DFT results

At the PBE level, MgZn5O6 in Cm (+0.8% biaxial strain in the (001) plane) shows a hole mass (harmonic mean over directions) of 0.581 m_e, an energy relative to the unstrained cell of 0.825 meV/atom and a mean in-plane stress, positive in tension of 1.342 GPa.
At the PBE level, a sheet of SbTaSe4 shows a work function of 5.20 eV.
At the MACE-MPA-0 (machine-learned potential) level, hexagonal NiB in P63/mmc, no. 194 shows a volume of 8.4 Å³ per atom. In experiments on NiB (Cmcm), the volume is 8.02 Å³/atom (diffraction).
At the PBEsol level, hexagonal Ag2AlBC2 in P-6m2, no. 187 shows a density of states within about 0.2 eV of the Fermi level of 0.243 states/eV per atom.
According to r²SCAN, cubic Fe3ScC in Pm-3m, no. 221 (using the Fe3AlC cell parameters) has a density of states within about 0.2 eV of the Fermi level of 0.817 states/eV per atom, a spin polarisation near the Fermi level of -12.46 % and a largest spin moment on one atom of 2.086 μB.
At the vdW-DF-cx level, 2H-MoTe2 shows an electron effective mass of 0.48 electron masses.
At the RPBE level, MgSnCSe in R3m (-0.8% uniaxial strain along [11-20]) shows an energy relative to the unstrained cell of 0.289 meV/atom and a uniaxial stress, positive in tension of -0.502 GPa.
At the WC level, cubic InAlO3 in Pm-3m, no. 221 shows a volume of 10.0 Å³ per atom.
At the rigid-ion Morse (force field) level, trigonal MgNiO2 in P3m1, no. 156 shows a volume of 9.4 Å³ per atom.
According to revPBE, trigonal VFeC in P3m1, no. 156 has a density of states within about 0.2 eV of the Fermi level of 0.917 states/eV per atom, a mean Fermi velocity of 2.245 10⁵ m/s, a spin polarisation near the Fermi level of 21.15 % and a largest spin moment on one atom of 1.324 μB.
At the MACE-MPA-0 (machine-learned potential) level, SnGeSi3 in R3m shows a formation energy of 0.11 eV per atom.
At the PBE0 level, GeO2 in P41212 shows a calculated band gap of 6.27 eV. In the lab, GeO2 (rutile, P42/mnm) shows a band gap of 4.68 eV.
According to PBE+D3(BJ), trigonal Mg2Cl3Br in P3m1, no. 156 (remark: without LO-TO splitting) has a highest zone-center phonon of 381 cm⁻¹.
According to PBE, monoclinic EuZnAlP2 in P21/m, no. 11 (ε_[010] = +2.25%, uniaxial) has a lattice constant a of 6.557 Å, a lattice constant b of 4.274 Å, a lattice constant c of 7.152 Å, a density of 5.075 g/cm³, a mean distance to the nearest neighbour of 2.527 Å and a shortest distance from Zn to its first shell of neighbours of 2.472 Å.
At the PBE level, trigonal ScCu2GaO4 in P-3m1, no. 164 shows an electron effective mass of 0.46 electron masses.
According to SevenNet-l3i5 (machine-learned potential), tetragonal KLaNb2O6 in P4/mmm, no. 123 has a volume of 13.6 Å³ per atom.